* Ge1 Ni1 Pt1 Si1(100) surface (space group Pmn21, no. 31), 8.7 Å film: DFT (PBEsol) work function φ 4.88 eV
* SnSe2 (tin(IV) selenide), bromine dopant on a selenium site in a sheet, 4.17% Br: DFT (PBE) work function φ 5.29 eV
* Co2 Fe1(11-20) surface (space group P-6m2, no. 187), 3.7 Å film: r2SCAN meta-GGA work function φ 4.25 eV
* GaAl2 (space group C2/c), (001) surface, 6.9 Å film: DFT-LDA work function φ 4.14 eV
* orthorhombic palladium diselenide(100) surface, 12.6 Å film: DFT (PBEsol) work function φ 5.09 eV [expt.: PdSe2 (puckered pentagonal layered, Pbca): work function 4.88 eV (film, 20 layers, Kelvin probe force microscopy)]
* NiAs-type chromium monoantimonide(11-20) surface, 3.9 Å film: DFT-LDA work function φ 5.21 eV
* C1 Ta1 W1(11-20) surface (space group P3m1, no. 156), 4.6 Å film: DFT (PBE) work function φ 3.80 eV
* S1 Se1 Ti1, two-dimensional structure: DFT (PBE) (remark: doubtful) work function φ 5.37 eV
* lautite (CuAsS), (010)-oriented surface, 3.8 Å film: r2SCAN meta-GGA work function φ 5.14 eV
* 4H(b)-tantalum(IV) selenide, two-dimensional structure, 1 layer: PBE+D3(BJ) work function φ 4.63 eV
* beta-niobium subnitride(10-10) surface (space group P-31m, no. 162), 13.7 Å film: revPBE work function φ 3.22 eV
* C1 Ge1 Si1(11-20) surface (space group P3m1, no. 156), 5.0 Å film: DFT (PBEsol) work function φ 4.90 eV
* ScN (scandium mononitride), thin film exposing the (110) face, about 10 Å thick, with Zr for the outermost Sc: DFT (PBEsol) work function φ 2.93 eV
* B11 ZrAg (space group P4/nmm), (110) surface, 7.3 Å film: DFT (PBEsol) work function φ 4.14 eV
* L12 TiCo3(111) surface (space group Pm-3m, no. 221), 4.1 Å film: DFT (PBEsol) (remark: doubtful) work function φ 4.65 eV
* Al1 Zr3(0001) surface (space group P63/mmc, no. 194), 5.0 Å film: AM05 work function φ 3.57 eV
* CdI2-type ferrous iodide, two-dimensional structure, 1 layer: rev-vdW-DF2 (remark: not the ground state) work function φ 5.14 eV
* Cu1 Ni2 Zn1(110) surface (space group Fm-3m, no. 225), 6.0 Å film: DFT (PBEsol) work function φ 4.96 eV
* S1 Sb2 Te2, neutral antimony vacancy defect (3-fold site) in a sheet, 35-atom cell: DFT (PBEsol) (remark: doubtful) work function φ 5.79 eV
* GaP (gallium(III) phosphide), thin film exposing the (0001) face, about 13 Å thick, with B for the outermost Ga: revPBE work function φ 3.83 eV
* As4 Nb1 V1(010) surface (space group Cm, no. 8), 5.0 Å film: DFT (PBE) work function φ 4.29 eV
* Pb1 Th1(11-20) surface (space group R-3m, no. 166), 5.2 Å film: DFT (PBEsol) work function φ 3.34 eV
* As2 Cs1 Fe2(101) surface (space group I4/mmm, no. 139), 7.2 Å film: PW91 work function φ 3.32 eV [expt.: As2 Cs1 Fe2 (122-type iron arsenide, I4/mmm): work function 1.3 eV ((001) face, photoemission spectroscopy)]
* FeSi-type osmium monosilicide(001) surface (space group P213, no. 198), 4.8 Å film: LAK work function φ 4.95 eV